Calculated properties

the Ta2Mo3(0001) surface (space group R-3m) (4.6 Å thick) was studied in r2SCAN, where its electronic density of states near the Fermi level (within about 0.2 eV) equals 1.156 states/eV per atom.
PdSeO3 (space group C2/m) was studied in rVV10 (remark: doubtful: differences from other cells or methods may come from unequal k-meshes, smearings or other settings), where its electron effective mass m* equals 1.30 m₀.
The (001) surface of SrSeO3 (space group P21/m) (6.2 Å film) was studied in HSE06, where its average distance from each atom to its closest neighbor equals 1.876 Å, its height difference between the highest and lowest nuclei in the film equals 4.541 Å and its min. internuclear distance equals 1.672 Å.
Within vdW-DF2, Bi on the Sn site in CaGa2Sn (space group Pnma) (1 of 8 replaced) (remark: doubtful) is found to have an electronic density of states near the Fermi level (within about 0.4 eV) of 0.310 states/eV per atom.
Within MN15, Cu4CaCdSi2Te8 (space group Amm2) (remark: doubtful: it includes the strain energy of another functional's geometry) is found to have an energy of mixing ΔE_mix (reference states: Cu2CaSiTe4 and Cu2CdSiTe4, both in space group I-42m) of 13.68 meV/atom.
the Sc2WBiO8(010) surface (space group Cmmm) (6.9 Å thick) was studied in MACE-MPA-0 (machine-learned potential), where its surface energy γ equals 0.43 J m-2.
Within rVV10, a 2D sheet of MgBrAt (space group C2/m) (2 layers thick) is found to have an ionisation energy of 5.86 eV.
Within r2SCAN+rVV10, Sr3CaFe4O12 (space group Amm2) is found to have an electronic density of states near the Fermi level (within about 0.4 eV) of 0.158 states/eV per atom, a near-EF spin polarization of 3.46 % and a largest on-site spin moment of 3.258 Bohr magnetons.
Within r2SCAN, CaNi3Ag2 (space group Cmmm) is found to have an electronic density of states near the Fermi level (within about 0.4 eV) of 1.006 states/eV per atom.
Within HSE06+D3, a 2D sheet of copper germanate (space group C2/m) (2 layers thick) (remark: not the ground state) is found to have a calculated E_gap of 3.51 eV. In the lab, bulk CuGeO3 (orthorhombic chain germanate, Pmma) shows a band gap of 3.5 eV (optical absorption).
HfPtGe (space group P-62m) was studied in LDA, where its electronic density of states near the Fermi level (within about 0.4 eV) equals 0.408 states/eV per atom.
Within MEAM (force field), Fe2Ni3 (space group C2/m) is found to have a compression modulus of 176 GPa.